Simulation summary

BiGaO3 [I4/mcm], in the BiAlO3 lattice by r2SCAN meta-GGA => computed band gap 1.90 eV
KNaBr2 [P-3m1] by r2SCAN meta-GGA => formation energy -1.95 eV/atom
Al2NP [R3m], -3% biaxial strain in the (0001) plane by DFT-LDA (remark: without LO-TO splitting) => highest zone-center phonon frequency 654 cm-1
Zr6FeTe2 [P-62m] by DFT (PBE) => lattice constant a 7.834 Å, lattice constant c 3.599 Å, density 7.451 g/cm³, mean distance to the nearest neighbour 2.816 Å, shortest distance from Fe to its first shell of neighbours 2.598 Å, longest distance from Fe to its first shell of neighbours 2.598 Å; vs expt.: a = 7.752, c = 3.626 Å (single crystal, single-crystal diffraction)
Hf3Zr2C2N3 [Cm], under biaxial strain of -1.5% in the (100) plane by PET-OMAD-S (machine-learned potential) => energy relative to the unstrained cell 8.147 meV/atom, mean in-plane stress, positive in tension -7.473 GPa
Mg5Cd3Se8 [P222] by DFT (PBEsol) => formation energy -0.97 eV/atom
NbV3O8 [Cmmm] by DFT-LDA => density of states within about 0.4 eV of the Fermi level 0.515 states/eV per atom, spin polarisation near the Fermi level 70.74 %, largest spin moment on one atom 1.022 μB
TiTaSiGe [Pmm2], -0.8% biaxial strain in the (010) plane by PET-OMAD-S (machine-learned potential) => energy relative to the unstrained cell 0.762 meV/atom, mean in-plane stress, positive in tension -1.036 GPa
VSi [Pnma] by MACE-MPA-0 (machine-learned potential) (remark: doubtful: it relaxed to a cell whose proportions differ from the given one's by over 8%) => volume 12.7 Å³/atom
CaZnO2 [P-6m2] by HSE06@PBE => computed band gap 2.25 eV
Ba2GaSbO6 [P4/mmm], in the Ba2InSbO6 lattice by DFT (PBE) (remark: doubtful) => density of states within about 0.2 eV of the Fermi level 0.035 states/eV per atom
Ga2PAs [P3m1], under +3% shear between [11-20] and [1-100] by GW (G₀W₀@PBEsol) => computed band gap 1.39 eV; vs expt.: unstrained Ga2PAs (alloy, F-43m): band gap = 2.0 eV (300 K)
ZrTe2, two-dimensional structure, biaxial in-plane strain ε = -0.75% by PET-OMAD-S (machine-learned potential) (remark: without LO-TO splitting) => highest zone-center phonon frequency 227 cm-1
MoRuN2 [P3m1], under 15 GPa by r2SCAN meta-GGA => lattice constant a 2.844 Å, lattice constant c 11.07 Å, density 9.637 g/cm³, mean distance to the nearest neighbour 2.060 Å, shortest distance from N to its first shell of neighbours 1.955 Å, longest distance from N to its first shell of neighbours 2.256 Å
Cu6GeGa [Pmm2] by SevenNet-l3i5 (machine-learned potential) => lowest optical phonon at the zone centre (negative if imaginary) 80.41 cm⁻¹
TlGaSSe [P-6m2], under uniaxial strain of -1% in the [1-100] direction by PBE+D3(BJ) => volume 25.9 Å³/atom
TaWRu6 [P4/mmm] by PET-OMat-S (machine-learned potential) => lowest optical phonon at the zone centre (negative if imaginary) 103.1 cm⁻¹
SnSiO4 [Cmmm], +1.6% equibiaxial strain in (100), other strain components zero by HSE06@PBE => computed band gap 3.27 eV
Ba2BiTaO6 [R-3] by HSE06@PBE => computed band gap 3.68 eV; vs expt.: Ba2BiTaO6 (R-3): band gap = 3.2 eV (film, 40 nm, optical absorption)
Mn3Ir3Sn2 [P4mm] by PET-OMat-S (machine-learned potential) (remark: without LO-TO splitting) => highest zone-center phonon frequency 234 cm-1
Tl2SnCl6 [Fm-3m], at 1 GPa by HSE06 hybrid DFT => computed smallest direct gap 3.590 eV
Ba3ZrNb2O9 [P-3m1] by DFT (PBEsol) => bulk modulus 178 GPa
InGaSeTe [R3m], -1% biaxial strain in the (0001) plane by DFT-LDA => energy relative to the unstrained cell 1.433 meV/atom, mean in-plane stress, positive in tension -0.813 GPa
NbWSe2Te2 [P3m1], +3.6% axial strain along [1-100] at fixed cross-section by rev-vdW-DF2 => density of states within about 0.2 eV of the Fermi level 0.561 states/eV per atom, energy relative to the unstrained cell 11.77 meV/atom, uniaxial stress, positive in tension 4.491 GPa